DFT results

monoclinic ordered Ba0.5Sr0.5Co2O3 [No. 12] by HISS => volume 13.9 Å³ per atom
Ga2Al2P3As [P3m1] by PET-OMAD-S (machine-learned potential) => volume 20.9 Å³ per atom
monoclinic Ti6Si2CN2 [No. 5] by r²SCAN => volume 13.1 Å³ per atom
cubic HfGe [No. 225] by GGA-PBEsol => volume 19.4 Å³ per atom
Nb3N2 [R-3c] by GGA-PBEsol => volume 12.2 Å³ per atom
trigonal CdRbSbCl6 [No. 149] by PET-OMat-S (machine-learned potential) => volume 34.4 Å³ per atom
chalcopyrite MgSiAs2 [No. 122] by GGA-PBEsol => volume 23.4 Å³ per atom
stishovite (SiO2) by r2SCAN+D3(BJ) => volume 7.7 Å³ per atom; vs observed: volume 7.77 Å³/atom (diffraction)
Ti2Au2Al3Ga [Fmmm] by r²SCAN => volume 15.7 Å³ per atom
tetragonal CrNb4N5 [No. 87] by GGA-PBEsol => volume 10.2 Å³ per atom
ilmenite TiNiO3 by PET-OMat-S (machine-learned potential) (remark: not the ground state) => volume 10.4 Å³ per atom; vs observed: volume 10.11 Å³/atom (diffraction)
monoclinic Sn2HfS4Se2 [No. 12] by PET-OMat-S+D3(BJ) (machine-learned potential) => volume 23.5 Å³ per atom